When TiPtSi (F-43m) (on the lattice of TiNiSi) is calculated with r²SCAN, the arithmetic mean of the Voigt and Reuss shear moduli is 94.74 GPa, the VRH Young's modulus is 261.1 GPa, the C11 is 442.7 GPa, the C12 is 313.8 GPa and the C44 is 122.7 GPa.

When orthorhombic tin tungsten oxide (SnWO5) (#25) (at 12 GPa) is calculated with r²SCAN, the distance from O to its farthest first-shell neighbor is 2.079 Å and the volume strain εV is -5.837 %.

When monoclinic gallium aluminum arsenide (Ga3AlAs4) (#6) (+4.5% shear strain between [001] and [100]) is calculated with HSE, the computed lowest direct bandgap is 1.139 eV. As measured, Ga0.75Al0.25As (alloy, F-43m) has a band gap of 1.81 eV (film, 300 K, direct, reflectivity).

When hexagonal tin sulfide (SnS2) (#194) is calculated with PBE+D3(BJ), the cell volume per atom is 22.1 Å3/atom.

When monoclinic Co8GeSi7 (#6) is calculated with PET-OMat-S (machine-learned potential), the lowest zone-center optical phonon frequency (negative if imaginary) is 100.1 1/cm.

We ran GGA-PBEsol on tetragonal potassium lanthanum iridium oxide (KLaIrO4) (#107) (+0.75% biaxial strain in the (110) plane) and found that its cell volume per atom is 13.7 Å3/atom.

We ran LDA on zinc-blende SZn (#216) (+2% biaxial strain in the (001) plane) and found that its computed electronic band gap is 1.96 eV. As measured, unstrained SZn (sphalerite, F-43m) has a band gap of 3.6 eV.

We ran optB88-vdW on hexagonal tantalum niobium carbide (TaNbC2) (#187) and found that its E_f is -0.32 eV atom⁻¹.

When tetragonal sodium bismuth titanium oxide (NaBiTi2O6) (#123) is calculated with HSE, the computed lowest direct bandgap is 3.834 eV. In experiments on Na0.5Bi0.5TiO3 (alloy, R3c), the optical gap is 3.03 eV (ceramic, direct-gap Tauc extrapolation, UV-visible Tauc plot).

When WC-type NTa (+1.6% uniaxial strain along [1-100]) is calculated with MACE-MPA-0 (machine-learned potential), the cell volume per atom is 10.9 Å3/atom. Experiment gives unstrained NTa (P-6m2) a volume of 10.78 Å³/atom (diffraction).

When tetragonal intermetallic MnCuCd2 (#123) (+1.2% biaxial strain in the (001) plane) is calculated with LDA, the computed electronic band gap is 0.00 eV.

When wurtzite SeZn (#186) is calculated with LDA, the C33 is 136.1 GPa, the C44 is 25.46 GPa, the Poisson's ratio (Voigt–Reuss–Hill average) is 0.312, the polycrystalline P-wave velocity is 4.515 km s⁻¹, the transverse elastic wave velocity in the polycrystal is 2.361 km s⁻¹ and the Debye characteristic temperature from elastic data is 281.4 K. As measured, SeZn (F-43m) has a Poisson's ratio of 0.28 (polycrystal, CVD), a longitudinal speed of sound of 4.58 km/s and a transverse speed of sound of 2.46 km/s. As measured, SeZn (cubic, F-43m) has a Debye temperature of 273 K (300 K).

When WO2 (P63/mmc) is calculated with r²SCAN+rVV10, the C33 is 63.06 GPa, the C44 is 13.96 GPa and the Poisson's ratio (Voigt–Reuss–Hill average) is 0.260.

When cubic indium sulfide (InS) (#225) is calculated with revPBE+D3(BJ), the N(E) within ~0.2 eV of EF is 0.483 states/eV per atom and the avg. Fermi velocity vF is 7.803 10⁵ m/s.

We ran PW91 on trigonal Ge9Si3Sn4 (#156) (+3% uniaxial strain along [0001]) and found that its computed electronic band gap is 0.00 eV.

We ran GGA-PBEsol on TiSO5 (Pnma) (+2% uniaxial strain along [010]) and found that its energy difference ΔE with respect to the unstrained lattice is 1.848 meV/atom and its uniaxial normal stress (compression negative) is 2.419 GPa.

When hexagonal hafnium molybdenum nitride (HfMoN2) (#187) (+1.5% biaxial strain in the (0001) plane) is calculated with GGA-PBEsol, the cell volume per atom is 10.8 Å3/atom.

We ran SevenNet-0 (machine-learned potential) on orthorhombic lead strontium ruthenium oxide (PbSrRu2O6) (#44) and found that its arithmetic mean of the Voigt and Reuss shear moduli is 35.38 GPa, its VRH Young's modulus is 98.42 GPa, its Poisson's ratio (Voigt–Reuss–Hill average) is 0.391, its polycrystalline P-wave velocity is 5.028 km s⁻¹, its transverse elastic wave velocity in the polycrystal is 2.129 km s⁻¹ and its Debye characteristic temperature from elastic data is 307.9 K.

We ran PBE+D3 on rhombohedral Al2AsSb (#160) (+1.6% biaxial strain in the (0001) plane, other dimensions held) (remark: doubtful: it includes the strain energy of another functional's geometry) and found that its energy difference ΔE with respect to the unstrained lattice is 11.92 meV/atom.

When rock-salt FNa is calculated with revPBE, the effective mass of electrons is 0.58 m_e.

When tetragonal intermetallic TiCo2Ni (#123) is calculated with LDA, the magnetic moment is 0.33 μB/atom.

When rhombohedral cadmium manganese telluride (Cd3Mn2Te5) (#166) (no spin) is calculated with RPBE, the cell volume per atom is 25.2 Å3/atom.

When CdSnO2 (P4mm) (at 0.5 GPa) is calculated with HSE06@PBE, the computed electronic band gap is 0.96 eV.

We ran GGA-PBE on Li2SrGa2 (I4/mmm) (+2% biaxial strain in the (001) plane) (remark: without LO-TO splitting) and found that its ω_max(Γ) is 341 1/cm.